{"formula": "InAlS3", "sg": "R3m", "case": "biaxial ε_∥ = +1.5%, (0001) plane", "xc": "r2SCAN+D3(BJ)", "E_strain [meV/atom]": 4.315, "mean biaxial stress (tension positive) [GPa]": 2.111}
{"formula": "AlSb", "sg": "P63/mmc", "xc": "HSEsol", "remark": "without LO-TO splitting", "highest optical phonon frequency at Γ [cm⁻¹]": 302, "experimental value": "AlSb (F-43m): highest zone-centre phonon 319 cm⁻¹ (infrared reststrahlen reflectivity)"}